Simulation summary

Q: What does HSE03 give for GaIrMgTi (No. 216)?
A: The calculated band gap is 1.51 eV.

Q: What does GGA-PBEsol give for α′-Ga2S3 (No. 9) (at 2 GPa)?
A: The volume is 20.3 Å³ per atom.
Measurements on Ga2S3 (Cc) at ambient pressure find a volume of 21.34 Å³/atom (294 K, diffraction).